Calculated properties

Task: estimate the DFT (r2SCAN) result for SrZn2Ge2 (space group P-3m1) (on the lattice of SrSn2Ge2).
Answer: calculated band gap 0.00 eV
Experiment gives unstrained SrZn2Ge2 (I4/mmm) a band gap of 0 eV (metallic, no gap).

Q: What does PET-OMat-S (machine-learned potential) give for LaScCu2 (space group P4/mmm)?
A: The elastic constant C44 is 23.46 GPa, the Poisson's ratio (Hill average) is 0.342, the longitudinal speed of sound in a polycrystal is 3.904 km/s, the transverse speed of sound in a polycrystal is 1.913 km/s and the elastic Debye temperature is 234.1 K.

Task: estimate the DFT-PBEsol result for GeO3Zn ilmenite.
Answer: formation energy -1.68 eV per atom

Task: estimate the r2SCAN+D3(BJ) result for C2INO (space group P-1) (at 4 GPa) (remark: without LO-TO splitting).
Answer: highest zone-center phonon 2273 cm⁻¹

Q: What does vdW-DF2 give for GaMgNi2 (space group P4/mmm)?
A: The volume is 14.1 Å³ per atom.

Task: estimate the DFT (LDA) result for KNaRbIrH6 (space group F-43m).
Answer: lowest optical phonon at the zone centre (negative if imaginary) -310.8 cm⁻¹, mean electronic relative permittivity 3.732, long-wavelength refractive index (mean over directions) 1.932 and birefringence (extraordinary less ordinary index) 0.000

Task: estimate the GW (G0W0 from r2SCAN) result for Al7As3P3Sb (space group R3m) (keeping the Ga7P3As3Sb lattice).
Answer: calculated smallest direct gap 1.836 eV

Task: estimate the EAM (force field) result for AgTi (space group P4/mmm).
Answer: lowest optical phonon at the zone centre (negative if imaginary) 138.6 cm⁻¹

Q: What does r2SCAN-L give for Cu2NiSn2 (space group P-6m2)?
A: The volume is 16.6 Å³ per atom.

Task: estimate the r2SCAN+SOC result for Au2CoIn2 (space group P3m1).
Answer: density of states within about 0.2 eV of the Fermi level 0.496 states/eV per atom, largest spin moment on one atom 1.642 μB and largest orbital moment on one atom, in size 0.078 μB

Task: estimate the DFT (LDA) result for V4CuZn (space group P4/mmm) (remark: doubtful: it includes the strain energy of another functional's geometry).
Answer: formation energy 0.03 eV per atom

Q: What does DFT (r2SCAN) give for MgZnAl (space group Imma)?
A: The density of states within about 0.2 eV of the Fermi level is 0.354 states/eV per atom, the Drude plasma energy (mean over directions) is 7.638 eV and the resistivity times mean free path, ρλ (mean over directions) is 9.347 10⁻¹⁶ Ω m².

Q: What does r2SCAN-L give for NaCl-type SiTe?
A: The density of states within about 0.2 eV of the Fermi level is 0.221 states/eV per atom and the mean Fermi velocity is 6.625 10⁵ m/s.

Q: What does GFN1-xTB (tight binding) give for Cu7Ge (space group Fm-3m)?
A: The volume is 14.3 Å³ per atom.

Task: estimate the PBEsol+D3(BJ) result for CH4 (space group C2/c) (at 8 GPa) (remark: without LO-TO splitting).
Answer: highest zone-center phonon 3164 cm⁻¹

Q: What does SevenNet-l3i5 (machine-learned potential) give for La2PtAuZn4 (space group Amm2)?
A: The lowest optical phonon at the zone centre (negative if imaginary) is 42.80 cm⁻¹.